DFT results

Compound  Space group  Method  Remark  Result  measured
barium gadolinium telluride BaGd<sub>2</sub>Te<sub>4</sub>  Pnma  r²SCAN+rVV10  -  largest atomic moment 7.02 μB; magnetisation 0.00 T; lead of parallel spins over the best other order -1 meV per magnetic atom  -
lead hafnium oxide PbHfO<sub>3</sub>  Cmcm  HSE06  -  calculated band gap 3.5 eV  PbHfO3 (perovskite, Pbam): band gap 3.4 eV (optical measurement)
rubidium silver fluoride RbAg<sub>2</sub>F<sub>7</sub>  C2/c  PBEsol, harmonic  -  lowest optical phonon at Γ (negative if imaginary) by PBEsol 28 cm⁻¹; highest phonon at Γ without the LO shift by PBEsol 588 cm⁻¹; lowest phonon among the waves that double the cell (negative if imaginary) by PBEsol 22 cm⁻¹; most imaginary phonon (negative, or 0 if there is none) by PBEsol 0 cm⁻¹; top of the phonon spectrum by PBEsol 612 cm⁻¹; mean phonon frequency by PBEsol 233 cm⁻¹  -
lithium gold oxide Li<sub>5</sub>AuO<sub>4</sub>  C2/m  r²SCANh  -  calculated band gap 3.5 eV  -
CuMnWO6  P-421m  r2SCAN  -  volume 10 Å³/atom  -
I<sub>2</sub>Te<sub>3</sub>  C2/m  r²SCAN+D4  -  density 5.56 g/cm³; energy above competing phases 197 meV/atom; states at Fermi level 0.57 per eV per atom  -
K<sub>3</sub>NiO<sub>5</sub>Sb  C2/m  r2SCAN  -  volume 14 Å³/atom  -
Br<sub>2</sub>Cl<sub>5</sub>IP<sub>2</sub>  Cm  r²SCAN+D4  -  volume 35 Å³/atom  -
ThFe<sub>8</sub>Al<sub>4</sub> intermetallic  I4/mmm  r2SCAN  -  formation energy -0.2 eV/atom  -
layered LiCoO2  R-3m  r2SCAN  -  volume 8 Å³/atom  volume 8.04 Å³/atom (298 K, diffraction)
Hf3GeN  Cmcm  PBEsol  -  formation energy -1.2 eV/atom  -
lithium manganese fluoride Li<sub>2</sub>MnF<sub>6</sub>  P4<sub>2</sub>/mnm  r²SCANh  -  net magnetic moment 0.3 μB/atom  -
Rb2LiGdCl6  Fm-3m  r²SCAN+rVV10  the crystal is unstable  energy of hydrolysis to HCl 0.06 eV per H₂O  -
K4CrS4  P-421c  PBE  -  volume 30 Å³/atom  -
PdCl2  Imma  HSE06  -  calculated least direct gap 1.17 eV  -
CaMg2AlN3  P63mc  r2SCAN  -  formation energy -1.1 eV/atom  -